HfTiTaNbN4 (P2/m) (1 + 1 superlattice) was studied in RPBE, where its D(E) averaged from about 0.4 eV below to about 0.4 eV above E<sub>F</sub> equals 0.403 states/eV per atom. Within SevenNet-0 (machine-learned potential), MoN (P63/mmc) is found to have an atomic volume of 10 Å^3/atom. In experiments on MoN (P63mc), the volume is 10.01 Å³/atom (diffraction). A free-standing 2D crystal of ordered In<sub>0.5</sub>Ga<sub>0.5</sub>S (two layers, turned 180°, S over a hollow) was studied in LDA (remark: doubtful), where its electron affinity (EA) equals 5.1 eV. Within PBE, Co<sub>2</sub>PtIrSi<sub>4</sub> (Pm) (2 + 2 superlattice) is found to have an average distance from Pt to its 10 nearest neighbors of 2.646 Å and an average distance from Ir to its 10 nearest neighbors of 2.629 Å. SnHfGeSiO<sub>8</sub> (P2) (2 + 2 superlattice) was studied in PBEsol, where its density equals 7.281 g cm⁻³, its average distance from each atom to its closest neighbor equals 1.786 Å, its lattice parameter along the a axis equals 4.766 Å, its lattice parameter b equals 10.55 Å, its c lattice constant equals 4.771 Å and its conventional unit-cell parameter β equals 90.03 degrees. zirconium tetrachloride (P2/c) was studied in PBE+D3(BJ), where its atomic volume equals 28 Å^3/atom. In experiments on it, the volume is 27.82 Å³/atom (diffraction). Ge<sub>2</sub>NbSiC<sub>2</sub>Sn<sub>2</sub> (P3m1) (1 + 1 superlattice) was studied in PET-MAD-S 1.6 (machine-learned potential), where its heat of formation equals 0.5 eV per atom. A sheet of BiSbSeTe2 was studied in LDA, where its electron affinity (EA) equals 4.6 eV. Mo<sub>2</sub>VTiN<sub>4</sub> (P-6m2) (1 + 1 superlattice) was studied in revTPSS, where its D(E) averaged from about 0.4 eV below to about 0.4 eV above E<sub>F</sub> equals 0.309 states/eV per atom. Within PBE+D3(BJ), ordered Hf<sub>0.5</sub>Zr<sub>0.5</sub>STe<sub>0.5</sub>Se<sub>0.5</sub> (P3m1) (4 + 4 superlattice) is found to have a heat of formation of -1.4 eV per atom. Within PBE+D3(BJ), a free-standing 2D crystal of ordered In<sub>0.5</sub>Ga<sub>0.5</sub>Te (two layers, turned 180°, Te over Te) is found to have a lattice parameter along the a axis of 4.177 Å, an average distance from each atom to its closest neighbor of 2.690 Å, a distance between the outermost atomic planes of 14.71 Å and a spacing d between monolayer centers in the bilayer of 9.385 Å. Within rVV10, ordered Ta<sub>0.5</sub>Nb<sub>1.5</sub>BiP (Pmm2) is found to have a calculated E<sub>gap</sub> of 0.0 eV. LiNaTe (P4/nmm) was studied in PBEsol, where its atomic volume equals 25 Å^3/atom. In the lab, LiNaTe (Pnma) shows a volume of 25.07 Å³/atom (diffraction). Ga<sub>2</sub>V<sub>4</sub>PN (P-6m2) (2 + 2 superlattice) was studied in PBE, where its calculated E<sub>gap</sub> equals 0.0 eV. Within PBEsol, MnFeB<sub>2</sub> (Pmc2<sub>1</sub>) is found to have a density of 6.875 g cm⁻³, an average distance from each atom to its closest neighbor of 1.966 Å, a lattice parameter along the a axis of 2.952 Å, a lattice parameter b of 4.034 Å, a c lattice constant of 5.371 Å and an average distance from Mn to its 7 nearest neighbors of 2.146 Å. CuCoP<sub>4</sub> (P-1) was studied in LDA, where its atomic volume equals 14 Å^3/atom. Hf2CN (C2/m) was studied in r²SCAN, where its lattice parameter along the a axis equals 10.75 Å, its lattice parameter b equals 3.243 Å, its c lattice constant equals 5.615 Å, its density equals 13.19 g cm⁻³, its average distance from each atom to its closest neighbor equals 2.275 Å and its conventional unit-cell parameter β equals 100.0 degrees. Within vdW-DF, CsCl-type AgLi (Pm-3m) is found to have an atomic volume of 17 Å^3/atom. In experiments on it, the volume is 15.90 Å³/atom (diffraction). A free-standing 2D crystal of gallium selenide (two layers, turned 180°, Se over a hollow) was studied in HSE06, where its electron affinity (EA) equals 3.5 eV. CoFeMn (I4mm) was studied in PBE (remark: doubtful: the cells may be in different spin or electronic states, so their differences needn't come from the stated change), where its D(E) averaged from about 0.4 eV below to about 0.4 eV above E<sub>F</sub> equals 1.420 states/eV per atom, its electron spin polarization in an energy window around E<sub>F</sub> equals -21.21 % and its maximum atom-resolved spin moment equals 1.982 μ_B. Within PBEsol, ordered Mg<sub>0.25</sub>Cd<sub>0.75</sub>Se<sub>0.5</sub>S<sub>0.5</sub> (Cmm2) (1 + 1 superlattice) is found to have a calculated E<sub>gap</sub> of 1.0 eV. CsLuSeS (P2/m) (1 + 1 superlattice) was studied in PBEsol (remark: doubtful), where its CBM effective mass equals 0.41 m0. BaSrHfZrO6 (R-3m) (2 + 2 superlattice) was studied in PBEsol, where its density equals 6.888 g cm⁻³, its average distance from each atom to its closest neighbor equals 2.241 Å, its lattice parameter along the a axis equals 5.861 Å, its c lattice constant equals 28.72 Å, its average distance from Hf to its 6 nearest neighbors equals 2.064 Å and its average distance from Zr to its 6 nearest neighbors equals 2.081 Å. Within r²SCAN, a free-standing 2D crystal of HfSeTe (remark: doubtful: it includes the strain energy of another functional's geometry) is found to have a heat of formation of -1.2 eV per atom. Within PET-OMat-S (machine-learned potential), Ni<sub>3</sub>Co<sub>3</sub>RuFe (Pmm2) (2 + 2 superlattice) is found to have an isotropic shear modulus μ (Hill approximation) of 90.08 GPa and a Young's modulus (Voigt–Reuss–Hill average) of 230.7 GPa. ideal β-cristobalite germanium dioxide (Fd-3m) was studied in rigid-ion Morse (force field), where its atomic volume equals 21 Å^3/atom. Measurements on GeO2 (P42/mnm) find a volume of 9.22 Å³/atom (diffraction). Within PBEsol, ordered Mg<sub>0.5</sub>Cd<sub>0.5</sub>O (P-4m2) is found to have a directionally averaged hole effective mass (harmonic mean) of 0.596 m0, an isotropic shear modulus μ (Hill approximation) of 28.63 GPa, a Young's modulus (Voigt–Reuss–Hill average) of 79.17 GPa, a C11 of 166.5 GPa, a C12 of 64.35 GPa and a C13 of 103.9 GPa. A free-standing 2D crystal of WSeTe (two layers, turned 180°, Te over W) was studied in SCAN, where its calculated E<sub>gap</sub> equals 0.8 eV. Within r²SCAN, ordered In<sub>0.5</sub>Ga<sub>0.5</sub>Se<sub>0.5</sub>S<sub>0.5</sub> (Pm) (3 + 3 superlattice) (remark: doubtful: it includes the strain energy of another functional's geometry) is found to have a heat of formation of -0.6 eV per atom. Sn<sub>2</sub>LaNaO<sub>6</sub> (P4/mmm) was studied in SevenNet-l3i5 (machine-learned potential), where its heat of formation equals -2.1 eV per atom. ordered Mg<sub>0.5</sub>Zn<sub>0.5</sub>S<sub>0.75</sub>Te<sub>0.25</sub> (Pmm2) was studied in PBE+D3(BJ) (remark: doubtful: it includes the strain energy of another functional's geometry), where its heat of formation equals -1.0 eV per atom. A free-standing 2D crystal of SnSeTe (two layers, turned 180°, Te over Se) was studied in PBE+D3(BJ), where its D(E) averaged from about 0.2 eV below to about 0.2 eV above E<sub>F</sub> equals 0.393 states/eV per atom and its adhesion energy between the two layers equals 0.221 J/m^2.